First-principles data

We ran LDA on zinc monoselenide [P4/nmm, #129] and found that its calculated bandgap is 1.4 eV. In the lab, ZnSe (cubic, F-43m) shows a band gap of 2.67 eV (300 K).
When Ga2ZnLi6 [C2/m, #12] is calculated with r2SCAN+D3(BJ), the calculated bandgap is 0.0 eV.
We ran PBEsol on ReLi2Na3O6 [C2, #5] and found that its calculated bandgap is 2.3 eV.
When ordered Cs0.5Rb0.5Cl0.5I0.5 [R3m, #160] is calculated with HSE06, the calculated bandgap is 4.8 eV.
We ran LDA (VWN) on the (110) surface of HfZrC2 [P4/mmm] (4.7 Å film) and found that its calculated bandgap is 0.0 eV.
We ran HSE06@PBE on the (100) Sn2CdBeP4 surface [I-4, #82] (8.5 Å film) and found that its calculated bandgap is 1.4 eV.
When In3GaSe4 [Pm] is calculated with HSE06, the calculated bandgap is 1.1 eV.
We ran PBEsol+SOC on the (111) fcc elemental rhodium surface (10.9 Å film) and found that its calculated bandgap is 0.0 eV. When bulk Rh (Fm-3m) is measured, the band gap is 0 eV (a metal, no gap).
When SnRb2BrCl5 [I4mm, #107] is calculated with PBE+D3, the calculated bandgap is 2.1 eV.
We ran GLLB-SC on a nanosheet of GaIn5Se4S2 [Cm, #8] (1 layer) and found that its calculated bandgap is 2.8 eV.
We ran PBE on α-NaFeO2-type potassium bismuth disulfide and found that its calculated bandgap is 1.4 eV. Experiment gives it an optical gap of 1.55 eV (at room temperature, by diffuse reflectance, on a powder).
We ran PBE0@PBE on InAlGa2O6 [Cm] and found that its calculated bandgap is 4.5 eV.
We ran HSE03 on the (111) cuprite red copper oxide surface (7.5 Å film) and found that its calculated bandgap is 1.6 eV. When bulk Cu2O (Pn-3m) is measured, the band gap is 2.17 eV (300 K, direct).
When Pb4SnS4Se [I4mm] is calculated with PBEsol, the calculated bandgap is 0.3 eV.
We ran LDA on HfSnSiO6 [P2, #3] and found that its calculated bandgap is 3.3 eV.
When Co3Rh [P-6m2, #187] is calculated with PBE, the calculated bandgap is 0.0 eV.
We ran HSE06@PBE on the (010) Cd3S2Se surface [Imm2, #44] (12.6 Å film) and found that its calculated bandgap is 2.1 eV.
When the (10-10) wurtzite aluminium antimonide surface (7.5 Å film) is calculated with PBE0@PBE, the calculated bandgap is 2.4 eV. As measured, bulk AlSb (F-43m) has a band gap of 1.58 eV (indirect).
When the (11-20) NaK2Cl3 surface [P-3m1, #164] (6.5 Å film) is calculated with HSE06@PBE, the calculated bandgap is 5.4 eV.
We ran HSE06@PBE on the (110) surface of theta-Al2O3 [C2/m] (11.4 Å film) and found that its calculated bandgap is 5.0 eV. In experiments on bulk Al2O3 (θ, C2/m), the band gap is 7.4 eV.
When the (110) Pb6S5Se surface [P2/m, #10] (3.7 Å film) is calculated with PBE, the calculated bandgap is 0.7 eV.
When Al2PAs [P-4m2] is calculated with HSE06, the calculated bandgap is 2.2 eV.
When zinc metatitanate [C2/m, #12] is calculated with PW91, the calculated bandgap is 2.1 eV. In the lab, ZnTiO3 (R-3) shows a band gap of 3.1 eV.
We ran r2SCAN on Cu3Au-type Ir3Zr and found that its calculated bandgap is 0.0 eV.